Simulation summary

B6O in #166, T = 300 K
functional: DFT-r2SCAN
lattice thermal conductivity (a): 270 W/(m K)
lattice thermal conductivity (b): 270 W/(m K)
lattice thermal conductivity (c): 200 W/(m K)

Pr4O4Se3 in #38, T = 600 K
functional: DFT-r2SCAN
lattice thermal conductivity (a): 2.8 W/(m K)
lattice thermal conductivity (b): 3.5 W/(m K)
lattice thermal conductivity (c): 1.4 W/(m K)

RhAsP in #14, T = 300 K
functional: DFT-r2SCAN
lattice thermal conductivity: 37 W/(m K)
isotopically pure lattice thermal conductivity: 37 W/(m K)
lattice thermal conductivity in 100 nm grains: 16 W/(m K)
lattice thermal diffusivity: 17 mm²/s
isochoric heat capacity: 2.23 MJ/(m³ K)
heat capacity weighted anharmonic linewidth percent of frequency: 0.30

Ba3Ca2Si2N6 in #15, T = 600 K
functional: DFT-r2SCAN
lattice thermal conductivity: 1.5 W/(m K)
isotopically pure lattice thermal conductivity: 1.5 W/(m K)
lattice thermal conductivity in 100 nm grains: 1.3 W/(m K)
lattice thermal diffusivity: 0.69 mm²/s
isochoric heat capacity: 2.22 MJ/(m³ K)
heat capacity weighted anharmonic linewidth percent of frequency: 3.7

AuIrS2 in #194, T = 300 K
functional: DFT-r2SCAN
lattice thermal conductivity: 42 W/(m K)
isotopically pure lattice thermal conductivity: 42 W/(m K)
lattice thermal conductivity in 100 nm grains: 16 W/(m K)
lattice thermal diffusivity: 22 mm²/s
isochoric heat capacity: 1.88 MJ/(m³ K)
heat capacity weighted anharmonic linewidth percent of frequency: 0.39

MgCdGe2P4 in #82, T = 300 K
functional: DFT-r2SCAN
lattice thermal conductivity (a): 14 W/(m K)
lattice thermal conductivity (b): 14 W/(m K)
lattice thermal conductivity (c): 13 W/(m K)

SrSc2S4 in Pnma, at 600 K
functional: DFT-r2SCAN
lattice thermal conductivity: 2.0 W/(m K)
isotopically pure lattice thermal conductivity: 2.0 W/(m K)
lattice thermal conductivity in 100 nm grains: 1.7 W/(m K)
lattice thermal diffusivity: 1.1 mm²/s
isochoric heat capacity: 1.86 MJ/(m³ K)
heat capacity weighted anharmonic linewidth percent of frequency: 3.2

V2MoF8 in #12, T = 600 K
functional: r²SCAN+U
lattice thermal conductivity: 2.9 W/(m K)
isotopically pure lattice thermal conductivity: 2.9 W/(m K)
lattice thermal conductivity in 100 nm grains: 2.5 W/(m K)
lattice thermal diffusivity: 0.93 mm²/s
isochoric heat capacity: 3.09 MJ/(m³ K)
heat capacity weighted anharmonic linewidth percent of frequency: 5.5

ZnSnAsP in #160, T = 300 K
functional: DFT-r2SCAN
lattice thermal conductivity: 20 W/(m K)
isotopically pure lattice thermal conductivity: 22 W/(m K)
lattice thermal conductivity in 100 nm grains: 7.4 W/(m K)
lattice thermal diffusivity: 13 mm²/s
isochoric heat capacity: 1.60 MJ/(m³ K)
heat capacity weighted anharmonic linewidth percent of frequency: 0.84
measured: ZnSnAsP (alloy, I-42d): thermal conductivity = 2.3 W/(m K) (300 K, flash thermal diffusivity)

CuCdGaS3 in #8, T = 300 K
functional: DFT-r2SCAN
lattice thermal conductivity: 6.2 W/(m K)
isotopically pure lattice thermal conductivity: 6.3 W/(m K)
lattice thermal conductivity in 100 nm grains: 2.9 W/(m K)
lattice thermal diffusivity: 3.4 mm²/s
isochoric heat capacity: 1.83 MJ/(m³ K)
heat capacity weighted anharmonic linewidth percent of frequency: 2.4

CsSnSe3 in #2, T = 300 K
functional: r²SCAN+rVV10
lattice thermal conductivity: 0.73 W/(m K)
isotopically pure lattice thermal conductivity: 0.73 W/(m K)
lattice thermal conductivity in 100 nm grains: 0.59 W/(m K)
lattice thermal diffusivity: 0.61 mm²/s
isochoric heat capacity: 1.18 MJ/(m³ K)
heat capacity weighted anharmonic linewidth percent of frequency: 3.9

K2MoO2S2 in C2/c, at 300 K
functional: r²SCAN+rVV10
lattice thermal conductivity (a): 1.1 W/(m K)
lattice thermal conductivity (b): 1.0 W/(m K)
lattice thermal conductivity (c): 1.0 W/(m K)

BaP4Te2 in #62, T = 300 K
functional: r²SCAN+rVV10
lattice thermal conductivity (a): 0.91 W/(m K)
lattice thermal conductivity (b): 4.9 W/(m K)
lattice thermal conductivity (c): 0.94 W/(m K)

BaPb2BrF5 in #129, T = 300 K
functional: DFT-r2SCAN
lattice thermal conductivity: 0.94 W/(m K)
isotopically pure lattice thermal conductivity: 0.95 W/(m K)
lattice thermal conductivity in 100 nm grains: 0.87 W/(m K)
lattice thermal diffusivity: 0.47 mm²/s
isochoric heat capacity: 2.02 MJ/(m³ K)
heat capacity weighted anharmonic linewidth percent of frequency: 7.2

β-NaAlO2, T = 600 K
functional: DFT-r2SCAN
lattice thermal conductivity (a): 4.0 W/(m K)
lattice thermal conductivity (b): 5.3 W/(m K)
lattice thermal conductivity (c): 4.4 W/(m K)

Ca2AlNbO6 in P21/c, at 300 K
functional: DFT-r2SCAN
lattice thermal conductivity: 6.6 W/(m K)
isotopically pure lattice thermal conductivity: 6.7 W/(m K)
lattice thermal conductivity in 100 nm grains: 4.8 W/(m K)
lattice thermal diffusivity: 2.3 mm²/s
isochoric heat capacity: 2.83 MJ/(m³ K)
heat capacity weighted anharmonic linewidth percent of frequency: 1.9

double perovskite Ca2ScTaO6, T = 300 K
functional: DFT-r2SCAN
lattice thermal conductivity: 5.0 W/(m K)
isotopically pure lattice thermal conductivity: 5.0 W/(m K)
lattice thermal conductivity in 100 nm grains: 3.6 W/(m K)
lattice thermal diffusivity: 1.9 mm²/s
isochoric heat capacity: 2.67 MJ/(m³ K)
heat capacity weighted anharmonic linewidth percent of frequency: 2.2

MgPtTeO6 in P42nm, at 600 K
functional: DFT-r2SCAN
lattice thermal conductivity (a): 10 W/(m K)
lattice thermal conductivity (b): 10 W/(m K)
lattice thermal conductivity (c): 14 W/(m K)

NiU3O10 in #2, T = 300 K
functional: r²SCAN+U
lattice thermal conductivity: 4.9 W/(m K)
isotopically pure lattice thermal conductivity: 4.9 W/(m K)
lattice thermal conductivity in 100 nm grains: 3.5 W/(m K)
lattice thermal diffusivity: 2.1 mm²/s
isochoric heat capacity: 2.30 MJ/(m³ K)
heat capacity weighted anharmonic linewidth percent of frequency: 2.1

Ca3UO6 in R-3, at 300 K
functional: DFT-r2SCAN
lattice thermal conductivity: 6.2 W/(m K)
isotopically pure lattice thermal conductivity: 6.2 W/(m K)
lattice thermal conductivity in 100 nm grains: 3.9 W/(m K)
lattice thermal diffusivity: 2.8 mm²/s
isochoric heat capacity: 2.21 MJ/(m³ K)
heat capacity weighted anharmonic linewidth percent of frequency: 1.6

CrAsO4 in #62, T = 600 K
functional: r²SCAN+U
lattice thermal conductivity (a): 7.8 W/(m K)
lattice thermal conductivity (b): 8.8 W/(m K)
lattice thermal conductivity (c): 7.7 W/(m K)

Ba2Cu2AlF12 in #2, T = 300 K
functional: DFT-r2SCAN
lattice thermal conductivity (a): 1.9 W/(m K)
lattice thermal conductivity (b): 1.7 W/(m K)
lattice thermal conductivity (c): 1.7 W/(m K)

beta-GaAlO3, T = 600 K
functional: DFT-r2SCAN
lattice thermal conductivity: 12 W/(m K)
isotopically pure lattice thermal conductivity: 12 W/(m K)
lattice thermal conductivity in 100 nm grains: 8.1 W/(m K)
lattice thermal diffusivity: 3.1 mm²/s
isochoric heat capacity: 3.77 MJ/(m³ K)
heat capacity weighted anharmonic linewidth percent of frequency: 2.2

BeCdGe2P4 in #82, T = 300 K
functional: DFT-r2SCAN
lattice thermal conductivity (a): 21 W/(m K)
lattice thermal conductivity (b): 21 W/(m K)
lattice thermal conductivity (c): 18 W/(m K)

BiGaCrO6 in #102, T = 600 K
functional: DFT-r2SCAN
lattice thermal conductivity: 3.9 W/(m K)
isotopically pure lattice thermal conductivity: 3.9 W/(m K)
lattice thermal conductivity in 100 nm grains: 3.2 W/(m K)
lattice thermal diffusivity: 1.1 mm²/s
isochoric heat capacity: 3.50 MJ/(m³ K)
heat capacity weighted anharmonic linewidth percent of frequency: 4.6

TiPd4Al5 in #123, T = 300 K
functional: DFT-r2SCAN
remark: metallic, and in good metals electrons carry most of the heat; the lattice part leaves out scattering by electrons, so may be too high
lattice thermal conductivity: 3.9 W/(m K)
isotopically pure lattice thermal conductivity: 4.0 W/(m K)
lattice thermal conductivity in 100 nm grains: 3.1 W/(m K)
lattice thermal diffusivity: 1.5 mm²/s
isochoric heat capacity: 2.60 MJ/(m³ K)
heat capacity weighted anharmonic linewidth percent of frequency: 1.5

CoV2S6 in #12, T = 300 K
functional: r²SCAN+rVV10
remark: metallic, and in good metals electrons carry most of the heat; the lattice part leaves out scattering by electrons, so may be too high
lattice thermal conductivity (a): 3.5 W/(m K)
lattice thermal conductivity (b): 28 W/(m K)
lattice thermal conductivity (c): 16 W/(m K)

MgTi2O5 in #63, T = 600 K
functional: DFT-r2SCAN
lattice thermal conductivity: 2.6 W/(m K)
isotopically pure lattice thermal conductivity: 2.6 W/(m K)
lattice thermal conductivity in 100 nm grains: 2.3 W/(m K)
lattice thermal diffusivity: 0.89 mm²/s
isochoric heat capacity: 2.87 MJ/(m³ K)
heat capacity weighted anharmonic linewidth percent of frequency: 7.6

LaYbS3 in Pnma, at 600 K
functional: DFT-r2SCAN
lattice thermal conductivity (a): 1.0 W/(m K)
lattice thermal conductivity (b): 0.77 W/(m K)
lattice thermal conductivity (c): 0.74 W/(m K)

SC16 GaAs, T = 600 K
functional: DFT-r2SCAN
lattice thermal conductivity: 6.7 W/(m K)
isotopically pure lattice thermal conductivity: 6.7 W/(m K)
lattice thermal conductivity in 100 nm grains: 3.7 W/(m K)
lattice thermal diffusivity: 3.5 mm²/s
isochoric heat capacity: 1.93 MJ/(m³ K)
heat capacity weighted anharmonic linewidth percent of frequency: 1.8

Fe(SeO4)F in #2, T = 300 K
functional: r²SCAN+U
lattice thermal conductivity (a): 3.5 W/(m K)
lattice thermal conductivity (b): 3.4 W/(m K)
lattice thermal conductivity (c): 3.8 W/(m K)

Ga2TeS2 in #109, T = 300 K
functional: r²SCAN+rVV10
lattice thermal conductivity: 4.4 W/(m K)
isotopically pure lattice thermal conductivity: 4.5 W/(m K)
lattice thermal conductivity in 100 nm grains: 2.0 W/(m K)
lattice thermal diffusivity: 2.9 mm²/s
isochoric heat capacity: 1.49 MJ/(m³ K)
heat capacity weighted anharmonic linewidth percent of frequency: 1.1